Simulation summary

Task: estimate the DFT (r2SCAN) result for Na2Li2SrP2 (R-3m).
Answer: calculated largest energy gap near the Fermi level 1.524 eV and calculated energy separation between the highest filled and lowest empty states 1.524 eV

Task: estimate the hybrid DFT (HSE06) result for rubidium lead tin fluoride (Rb2PbSnF6) (R3).
Answer: calculated largest energy gap near the Fermi level 4.962 eV and calculated energy separation between the highest filled and lowest empty states 4.962 eV

Q: What does vdW-DF3-opt2 give for thallium incorporated on the rubidium sublattice (TlRb) (site 2 of 2) in ordered Cs0.2Rb0.8I (R-3m) (1 of 12 replaced)?
A: The calculated largest energy gap near the Fermi level is 3.570 eV and the calculated energy separation between the highest filled and lowest empty states is 3.570 eV.

Q: What does HSEsol give for Sr2NiTeO6 (I4/m) (remark: not the ground state)?
A: The calculated largest energy gap near the Fermi level is 3.512 eV, the calculated energy separation between the highest filled and lowest empty states is 3.512 eV and the maximum spin magnetic moment on a single atom is 1.739 μB.
Experimentally, Sr2NiTeO6 (C2/m) has a band gap of 3.71 eV (powder, 298 K, diffuse reflectance).

Q: What does r2SCAN+SOC give for ordered In0.5Ga0.5P (Cm)?
A: The calculated largest energy gap near the Fermi level is 1.458 eV and the calculated energy separation between the highest filled and lowest empty states is 1.458 eV.
In the lab, In0.5Ga0.5P (alloy, F-43m) shows a band gap of 1.9 eV (295 K).

Q: What does r2SCANh give for platinum incorporated on the silicon sublattice (PtSi) in orthorhombic silicon diselenide (1 of 12 replaced)?
A: The calculated largest energy gap near the Fermi level is 1.453 eV and the calculated energy separation between the highest filled and lowest empty states is 1.453 eV.
When undoped SiSe2 (phase not stated) is measured, the band gap is 2.4 eV.

Q: What does CAM-B3LYP give for Se substituting for O in Cs2Li3GaO4 (Ibam) (1 in 16)?
A: The calculated largest energy gap near the Fermi level is 7.758 eV and the calculated energy separation between the highest filled and lowest empty states is 7.758 eV.

Q: What does hybrid DFT (HSE06) give for tin incorporated on the arsenic sublattice (SnAs) (site 3 of 3) in Al6P2As3Sb (P3m1) (1 of 9 replaced)?
A: The calculated largest energy gap near the Fermi level is 0.849 eV and the calculated energy separation between the highest filled and lowest empty states is 0.000 eV.